DFT results

Experimentally, unstrained Fe (Im-3m) has a volume of 11.64 Å³/atom (10 K, diffraction). bcc Fe (space group Im-3m) (+1.2% uniaxial strain along [001]) was studied in EAM (force field), where its V/N equals 11.7 Å³/atom. In the lab, PbSe (Fm-3m) shows a volume of 28.71 Å³/atom (diffraction). Within MACE-MPA-0 (machine-learned potential), lead selenide (space group P6_3/mmc) is found to have a V/N of 37.0 Å³/atom. SrZn2Ge2 (space group I4/mmm) (+1% biaxial strain in the (001) plane) was studied in SevenNet-0 (machine-learned potential), where its V/N equals 21.2 Å³/atom. Within PET-OMAD-S (machine-learned potential), HfTiO4 (space group Pmmm) is found to have a V/N of 11.4 Å³/atom. Ge5Si2C (space group P3m1) was studied in DFT-LDA, where its V/N equals 18.9 Å³/atom. Within optB86b-vdW, Al2TeSe (space group R3m) is found to have a V/N of 28.1 Å³/atom. In experiments on Ga7Te10 (R32) at ambient pressure, the volume is 31.10 Å³/atom (diffraction). Within r2SCAN meta-GGA, Ga7Te10 (space group R32) (at 2 GPa) is found to have a V/N of 30.2 Å³/atom. MoW5 (space group Cmmm) (at 3 GPa) was studied in GGA-PBEsol, where its V/N equals 15.5 Å³/atom. Within GGA-PBE, Ta4O5S5 (space group P-1) is found to have a V/N of 23.9 Å³/atom. IrPtSi2 (space group P21/m) (+0.75% biaxial strain in the (001) plane) was studied in PET-OMAD-S (machine-learned potential), where its V/N equals 14.6 Å³/atom. As measured, RuAl (Pm-3m) has a volume of 13.39 Å³/atom (diffraction). Within GGA-PBEsol, B2 ruthenium aluminide is found to have a V/N of 13.2 Å³/atom. Within PET-OMat-S (machine-learned potential), Hf6CoNi3Si6 (space group Cm) (+1.5% biaxial strain in the (001) plane) is found to have a V/N of 15.5 Å³/atom.